Calculated properties

r²SCAN run on AgZn2AlO4 [I-42m] finished: linear pressure coefficient of E_g = 10.3 meV/GPa, calculated band gap volume deformation potential = -1.41 eV, calculated direct-gap volume deformation potential a_V = -2.28 eV, modulus of hydrostatic compression = 137 GPa
r²SCAN+rVV10 run on C10H12N8S2Zn [C2/c] finished: linear pressure coefficient of E_g = -41.8 meV/GPa, calculated band gap volume deformation potential = 0.43 eV, calculated direct-gap volume deformation potential a_V = 0.46 eV, modulus of hydrostatic compression = 10.4 GPa
r²SCAN+rVV10 run on BaGdCuTe3 [Cmcm] finished: linear pressure coefficient of E_g = -48.7 meV/GPa, calculated band gap volume deformation potential = 1.99 eV, calculated direct-gap volume deformation potential a_V = 0.81 eV, logarithmic derivative of the magnetic moment with respect to volume = 0.01, modulus of hydrostatic compression = 40.8 GPa
r²SCAN+U run on BaMnF6 [Fm-3m] finished: linear pressure coefficient of E_g = 47.5 meV/GPa, calculated band gap volume deformation potential = -2.14 eV, calculated direct-gap volume deformation potential a_V = -2.14 eV, logarithmic derivative of the magnetic moment with respect to volume = 0.08, modulus of hydrostatic compression = 45.0 GPa
r²SCAN+rVV10 run on SrAsSe2F [P4/nmm] finished: linear pressure coefficient of E_g = -32.2 meV/GPa, calculated band gap volume deformation potential = 1.71 eV, calculated direct-gap volume deformation potential a_V = 1.71 eV, modulus of hydrostatic compression = 53.0 GPa
r²SCAN run on Al2SnS4 [Cccm] finished: linear pressure coefficient of E_g = -47.7 meV/GPa, calculated band gap volume deformation potential = 1.99 eV, calculated direct-gap volume deformation potential a_V = 1.99 eV, modulus of hydrostatic compression = 41.8 GPa
r²SCAN run on rock-salt strontia finished: linear pressure coefficient of E_g = -3.8 meV/GPa, calculated band gap volume deformation potential = 0.36 eV, calculated direct-gap volume deformation potential a_V = 1.07 eV, modulus of hydrostatic compression = 93.7 GPa [experimental value: bulk modulus 91 GPa (powder, high-pressure X-ray diffraction)]
r²SCAN+rVV10 run on Sr6Bi2SbP [P21/c] finished: linear pressure coefficient of E_g = 52.7 meV/GPa, calculated band gap volume deformation potential = -1.60 eV, calculated direct-gap volume deformation potential a_V = -1.60 eV, modulus of hydrostatic compression = 30.3 GPa